Calculated properties

BiVO<sub>4</sub> (BVO) in Pnna, orthorhombic, neutral native oxygen interstitial, simulation box of 48 atoms by DFT-HSE06 => calculated widest gap near the Fermi level 2.831 eV, calculated gap between filled and empty levels 2.831 eV
gallium aluminum phosphide GaAl<sub>7</sub>P<sub>8</sub> in P-42m, tetragonal by mTASK => calculated widest gap near the Fermi level 2.810 eV, calculated gap between filled and empty levels 2.810 eV
tetragonal STO in I4/mcm, tetragonal by DD-RSH-CAM => calculated widest gap near the Fermi level 4.429 eV, calculated gap between filled and empty levels 4.429 eV; vs experiment: band gap = 3.22 eV (perovskite, single crystal, 8 K, photoluminescence)
Ba2InGaO5 in Ima2, Ge substituting for Ga, 1 in 4 by DFT-HSE06 => calculated widest gap near the Fermi level 2.505 eV, calculated gap between filled and empty levels 0.000 eV
Sr2PbO4-type cadmium stannate by rev-vdW-DF2 => calculated widest gap near the Fermi level 0.553 eV, calculated gap between filled and empty levels 0.553 eV
lanthanum gallium selenide LaGaSe<sub>2</sub> in C2, monoclinic by r²SCAN+D3(BJ) => calculated widest gap near the Fermi level 0.410 eV, calculated gap between filled and empty levels 0.410 eV
ZnGa<sub>4</sub>GeN<sub>6</sub> in Cm, monoclinic by DD-RSH-CAM => calculated widest gap near the Fermi level 3.220 eV, calculated gap between filled and empty levels 3.220 eV
B4 magnesium selenide by r²SCAN0 => calculated widest gap near the Fermi level 4.721 eV, calculated gap between filled and empty levels 4.721 eV; vs experiment: MgSe (zinc blende, F-43m): band gap = 4.05 eV (300 K)
In<sub>4</sub>ClI<sub>3</sub> in Cmmm, orthorhombic by DFT-PBEsol => calculated widest gap near the Fermi level 0.608 eV, calculated gap between filled and empty levels 0.608 eV
kyanite (Al<sub>2</sub>SiO<sub>5</sub>), substitutional indium on the silicon site (site 1 of 2), 1 of 4 replaced by DD-RSH-CAM (remark: doubtful) => calculated widest gap near the Fermi level 5.179 eV; vs experiment: undoped Al2SiO5 (kyanite, P-1): band gap = 9.4 eV (300 K, normal-incidence specular reflectance)
Cd<sub>2</sub>Hg<sub>2</sub>Se<sub>3</sub>Te in P1, triclinic, substitutional gallium on the mercury site (next to 2 Se and 2 Te), 1 of 8 replaced by DFT-HSE06 => calculated widest gap near the Fermi level 0.462 eV, calculated gap between filled and empty levels 0.000 eV
SrSnS3 in R-3, V substituting for Sn, 1 in 6 by DFT-PBEsol (remark: doubtful) => calculated widest gap near the Fermi level 0.286 eV